Simulation summary

HSEsol run on GaLi3 (#225), -2.4% (110) biaxial strain finished: volume per atom = 15 A^3/atom
r2SCAN meta-GGA run on NbPtSi (Pnma) finished: volume per atom = 15 A^3/atom; vs measured: volume 15.00 Å³/atom (diffraction)
DFT (PBEsol) run on AgAsF4 (P4/mmm) finished: volume per atom = 13 A^3/atom
DFT (PBEsol) run on CdBa2B2O6 (#12), ε_[010] = +3%, uniaxial finished: volume per atom = 13 A^3/atom
PET-OMAD-S (machine-learned potential) run on Ge2SnS2Te (#8) finished: volume per atom = 23 A^3/atom
EAM (force field) run on Ni5Pt (#10) finished: volume per atom = 11 A^3/atom
DFT-LDA run on rock-salt InP (#225), -1% (110) biaxial strain finished: volume per atom = 20 A^3/atom; vs measured: unstrained InP (F-43m): volume 25.03 Å³/atom (diffraction)
r2SCAN+rVV10 run on ordered Ta0.5Nb0.5Co3 (#225), +3% (110) biaxial strain finished: volume per atom = 12 A^3/atom
BEEF-vdW run on MgK2GeO4 (#82) finished: volume per atom = 16 A^3/atom
MACE-MPA-0 (machine-learned potential) run on MnCs2F2Cl4 (#139) finished: volume per atom = 31 A^3/atom
rev-vdW-DF2 run on Y6C3Se2S (#12) finished: volume per atom = 20 A^3/atom
DFT-LDA run on Mg2NaCsSbAs (#44) finished: volume per atom = 30 A^3/atom
DFT (PBEsol) run on Mn3V2Ti (#123) finished: volume per atom = 12 A^3/atom
DFT (PBEsol) run on Bi2Ti4Sb5As (#38), -2.4% (010) biaxial strain finished: volume per atom = 20 A^3/atom
optB88-vdW run on Ge4Sn (R3m) finished: volume per atom = 27 A^3/atom
PBEsol0+SOC run on ZnSn2PbS4 (#8) finished: volume per atom = 24 A^3/atom
DFT (PBEsol) run on Al3InP2SbAs (#38), under an applied pressure of 1.5 GPa finished: volume per atom = 24 A^3/atom
HSE06 hybrid DFT run on V5Pd (P4/mmm) finished: volume per atom = 13 A^3/atom
PET-MAD-S 1.6 (machine-learned potential) run on HgCd3Se3Te (#156) finished: volume per atom = 31 A^3/atom
PBEsol+D3(BJ) run on GaAlP2 (P-4m2) finished: volume per atom = 20 A^3/atom
r2SCAN meta-GGA run on Cu2SiS3 (Cmc21) finished: volume per atom = 17 A^3/atom
PET-OMat-S (machine-learned potential) run on CoCr2 (#227) finished: volume per atom = 12 A^3/atom
r2SCAN meta-GGA run on Cu2InAlO4 (P2/m) finished: volume per atom = 12 A^3/atom
PET-OMAD-S (machine-learned potential) run on PtRh (#123) finished: volume per atom = 14 A^3/atom